{"formula": "orthorhombic InAl2As3", "sg": "#36", "xc": "GGA-PBEsol", "harmonic mean of the directional hole effective masses [mₑ]": 0.207, "arithmetic mean of the Voigt and Reuss shear moduli [GPa]": 33.84, "VRH Young's modulus [GPa]": 86.82, "InAs–AlAs mixing energy (P63mc endmembers as reference) [meV atom⁻¹]": -0.969, "isotropic Poisson ratio (VRH)": 0.283, "empirical Vickers hardness estimate [GPa]": 5.109}
{"formula": "SnCSi6", "sg": "I212121", "xc": "r2SCAN meta-GGA", "ρ [g/cc]": 3.381, "average nearest-neighbor distance ⟨dNN⟩ [Å]": 2.184, "cell parameter a [Å]": 5.279, "b-axis lattice constant [Å]": 5.376, "c-axis length [Å]": 20.72, "avg. distance from C to its 4 NNs [Å]": 1.983}
{"formula": "enargite-type Cu3SbS4", "case": "Bi incorporated on the Cu sublattice (site 1 of 2), 1 out of 12", "xc": "HSE12s", "mean density of states in a window of roughly ±0.4 eV centred on EF [states/eV per atom]": 0.002}
{"formula": "trigonal AlW2NbN4(11-20) surface", "sg": "#156", "case": "7.5 Å thick", "xc": "r2SCAN meta-GGA", "WF [eV]": 3.6}
{"formula": "rhombohedral TaCaAs2", "sg": "#166", "case": "Sr incorporated on the Ca sublattice, 1 out of 7", "xc": "SOGGA11", "remark": "doubtful: it includes the strain energy of another functional's geometry", "substitution energy E_sub [eV]": 0.3}
{"formula": "orthorhombic Al6AgNiRu2", "sg": "#38", "case": "neutral Ru vacancy (next to 1 Ag, 9 Al and 4 Ru), 30-atom cell, chemical potentials of the pure elements", "xc": "HSE06 hybrid DFT", "remark": "doubtful: it includes the strain energy of another functional's geometry", "defect formation enthalpy ΔHf [eV]": 2.6}
{"formula": "PdAg5", "sg": "Cmmm", "xc": "HSE12s", "mean density of states in a window of roughly ±0.4 eV centred on EF [states/eV per atom]": 0.226}
{"formula": "tetragonal Mn2WTa3(1 1 0) surface", "sg": "#123", "case": "8.7 Å thick", "xc": "r2SCAN meta-GGA", "WF [eV]": 4.8}
{"formula": "hexagonal Co3CeB2", "sg": "#191", "case": "neutral Co antisite on the B site, periodic cell with 36 atoms", "xc": "HSE06 hybrid DFT", "mean density of states in a window of roughly ±0.4 eV centred on EF [states/eV per atom]": 0.323}
{"formula": "tetragonal AlMn3Cr2", "sg": "#123", "xc": "MACE-MPA-0 (machine-learned potential)", "elastic stiffness c44 [GPa]": 119.8, "isotropic Poisson ratio (VRH)": 0.209, "polycrystalline longitudinal sound velocity [km/s]": 6.503, "vt (polycrystal) [km/s]": 3.945, "θD^el [K]": 570.7}
{"formula": "Fr4RbBr5", "sg": "Immm", "case": "(010) surface, 7.3 Å film", "xc": "GGA-PBEsol", "surface energy per unit area [J m⁻²]": 0.1}
{"formula": "orthorhombic Au3Nb13", "sg": "#38", "case": "neutral Au vacancy (next to 3 Au and 11 Nb), Nb-rich environment, 32 atoms per supercell", "xc": "MACE-MPA-0 (machine-learned potential)", "defect formation enthalpy ΔHf [eV]": 2.1}
{"formula": "monoclinic Al8W3(1 0 0) surface", "sg": "#12", "case": "13.4 Å thick", "xc": "HSE06 hybrid DFT", "remark": "doubtful: it includes the strain energy of another functional's geometry", "surface energy per unit area [J m⁻²]": 2.6}
{"formula": "IrP2", "sg": "P21/c", "case": "(010) surface, 14.5 Å film", "xc": "HSE06 hybrid DFT", "CBM depth below vacuum [eV]": 4.9}
{"formula": "trigonal CuCo2Ti3", "sg": "#164", "xc": "r2SCAN meta-GGA", "remark": "without LO-TO splitting", "top zone-centre optical mode [cm^-1]": 281}
{"formula": "beta-AlCuCl4", "case": "Te incorporated on the Cl sublattice (site 1 of 4), 1 out of 16", "xc": "HSE06 hybrid DFT", "theoretical widest gap in the density of states around EF [eV]": 2.527, "theoretical HOMO-LUMO gap [eV]": 1.585, "M_tot per cell [Bohr magnetons]": 1, "max. atomic spin moment ms [Bohr magnetons]": 0.544, "experimental value": "undoped AlCuCl4 (P-42c): optical gap = 4.3 eV (powder, diffuse reflectance edge)"}
{"formula": "cubic TcCa2LiH6", "sg": "#225", "case": "neutral H vacancy, 40-atom cell, chemical potentials of the pure elements", "xc": "GGA-PBEsol", "defect formation enthalpy ΔHf [eV]": 1.8}
{"formula": "tetragonal Ga3PtRu2(1 0 1) surface", "sg": "#123", "case": "8.6 Å thick", "xc": "r2SCAN meta-GGA", "mean density of states in a window of roughly ±0.2 eV centred on EF [states/eV per atom]": 0.515}
{"formula": "orthorhombic Mg2SiO4", "sg": "#36", "case": "Sn incorporated on the Mg sublattice (4-fold site), 1 out of 20", "xc": "HSE06 hybrid DFT", "remark": "doubtful: a label or description may not fit the structure that was computed", "average distance from the dopant site to its 4 nearest neighbors [Å]": 2.253}
{"formula": "hexagonal SnAgLu", "sg": "#189", "case": "Au incorporated on the Ag sublattice, doped with 16.7% gold", "xc": "r2SCAN meta-GGA", "mean density of states in a window of roughly ±0.4 eV centred on EF [states/eV per atom]": 0.158}
{"formula": "triclinic SiO2", "sg": "#1", "case": "Mg incorporated on the Si sublattice (site 2 of 4), 1 out of 8", "xc": "DD-RSH-CAM", "theoretical HOMO-LUMO gap [eV]": 6.034, "M_tot per cell [Bohr magnetons]": 2, "max. atomic spin moment ms [Bohr magnetons]": 0.769}
{"formula": "RuWV4", "case": "(110) slab, around 8 Å in thickness", "xc": "r2SCAN meta-GGA", "mean density of states in a window of roughly ±0.2 eV centred on EF [states/eV per atom]": 0.940}
{"formula": "orthorhombic Ga2Se3", "sg": "#44", "case": "neutral Ga vacancy, periodic cell with 45 atoms", "xc": "HSE06 hybrid DFT", "remark": "doubtful", "M_tot per cell [Bohr magnetons]": 1}
{"formula": "tetragonal Ir4LaGe6(0 0 1) surface", "sg": "#121", "case": "4.5 Å thick", "xc": "MVS", "mean density of states in a window of roughly ±0.2 eV centred on EF [states/eV per atom]": 0.453}
{"formula": "CsLiTlBi", "sg": "R3m", "case": "(11-20) surface, 7.3 Å film", "xc": "r2SCAN+SOC", "remark": "doubtful: it includes the strain energy of another functional's geometry", "surface energy per unit area [J m⁻²]": 0.3}
{"formula": "trigonal HfMnSb2", "sg": "#164", "xc": "HSE12", "net magnetization [Bohr magnetons per atom]": 1.1}
{"formula": "smirnite (Bi2TeO5)", "xc": "evGW0@PBEsol", "theoretical widest gap in the density of states around EF [eV]": 3.310, "theoretical HOMO-LUMO gap [eV]": 3.310, "experimental value": "band gap = 3.21 eV"}
{"formula": "VMo7", "sg": "R-3m", "case": "neutral V vacancy, 32-atom cell", "xc": "r2SCAN+SOC", "mean density of states in a window of roughly ±0.4 eV centred on EF [states/eV per atom]": 0.581}
{"formula": "monoclinic AlZnCa", "sg": "#12", "case": "Au incorporated on the Zn sublattice, 1 out of 12", "xc": "HSE06 hybrid DFT", "substitution energy E_sub [eV]": -1.1}
{"formula": "cubic Sc6Mg2N", "sg": "#225", "case": "neutral N vacancy, 36-atom cell, chemical potentials of the pure elements", "xc": "SevenNet-0 (machine-learned potential)", "defect formation enthalpy ΔHf [eV]": 4.0}
{"formula": "monoclinic CuAgCo", "sg": "#12", "case": "neutral Cu antisite on the Co site, 36-atom cell, chemical potentials of the pure elements", "xc": "GGA-PBEsol", "defect formation enthalpy ΔHf [eV]": -0.2}
{"formula": "AgNb3O8", "sg": "Cm", "case": "P substituting for O (site 7 of 8), 1 in 24", "xc": "DD-r2SCANH", "remark": "doubtful", "theoretical widest gap in the density of states around EF [eV]": 1.780}